Calculated properties

Crystal  Symmetry  Case  Theory  Remark  Average volume per atom [Å³/atom]  expt.
LaGdGeN2O2  P3m1, trigonal  -  DFT (r2SCAN)  -  17.3  -
RuCu3Ga5  I-4m2, tetragonal  -  rMS-RPBEl  -  15.6  -
CdPbHg4Se2Te4  C2, monoclinic  -  r2SCAN+rVV10  -  30.5  -
Ir2Ni  Pnma, orthorhombic  -  DFT (r2SCAN)  -  13.2  -
YAlCl6  C2  +2% biaxial strain in the (001) plane  rev-vdW-DF2  -  26.5  -
Ti3Te  Pm-3n, cubic  +2% axial strain in the [001] direction  DFT (PBEsol)  -  17.0  -
NpAu2Sn2  I4/mmm, tetragonal  -  DFT (PBEsol)  not the ground state  22.9  -
Sb4S3Se2Te  P3m1, trigonal  -1.5% axial strain in the [1-100] direction  BEEF-vdW  -  29.0  -
Zr5PtFe4  P4/mmm, tetragonal  ferromagnetic order  DFT (PBEsol)  -  15.9  -
Cd4SnTe5  Imm2, orthorhombic  -  DFT (r2SCAN)  -  37.2  -
CsMnSb  P4/nmm, tetragonal  -  DFT (PBEsol)  -  31.6  -
Ca3YNP2  Immm, orthorhombic  -  optPBE-vdW  -  22.4  -
MgInSnSb  P4mm  -  DFT (PBEsol)  -  24.7  -
Hf5C4O  R-3m, rhombohedral  -  MACE-MPA-0 (machine-learned potential)  -  12.4  -
Zr5Co  Cmmm, orthorhombic  -  DFT (PBEsol)  -  20.0  -
RuPd3Ir2Si3  Amm2, orthorhombic  -  DFT (r2SCAN)  -  14.1  -
Li2RhGa  F-43m, cubic  -  DFT (r2SCAN)  -  13.2  volume 13.72 Å³/atom (diffraction)
CaZnO2  P21/m  at 2 GPa  DFT (r2SCAN)  -  12.5  -
VSiSe  P4/nmm, tetragonal  -  DFT (LDA)  -  15.6  -
MnRh5Cu2  I4/mmm, tetragonal  -  hybrid DFT (HSE06)  -  13.4  -
Gd3AlO  P-4m2  at 1.5 GPa  HSE12s  -  21.7  -
ordered AlTe0.5Se0.5  P3m1, trigonal  -  r2SCAN+rVV10  -  28.1  -
CSe2  P42/mnm  -  optB88-vdW  -  30.4  -
Fe3Pb2  R-3m, rhombohedral  -  MACE-MPA-0 (machine-learned potential)  -  18.4  -
copper cobalt tin selenide (Cu2CoSnSe4)  I-42m, tetragonal  -  DFT (PBEsol)  -  21.8  volume 22.72 Å³/atom (diffraction)
RaIrNiSe6  P-6m2, hexagonal  -  rMS-RPBEl  doubtful: the cell's symmetry or starting geometry may have kept it from a lower structure  27.2  -
K2ZrTaN6  Fm-3m  -  hybrid DFT (HSE06)  -  15.1  -
W5AlN6  P3m1, trigonal  -  hybrid DFT (HSE06)  -  11.4  -
V3GaC  Cmcm, orthorhombic  P = 1.5 GPa  DFT (r2SCAN)  -  11.9  -
Rb2HgF6  Fm-3m, cubic  -0.8% axial strain in the [001] direction  DFT (PBEsol)  -  18.1  -
Ti2AlC MAX phase  P63/mmc  -1% uniaxial strain along [1-100]  DFT (LDA)  -  13.2  -
Mg3CoAu2  P4/mmm, tetragonal  -  DFT (r2SCAN)  -  16.0  -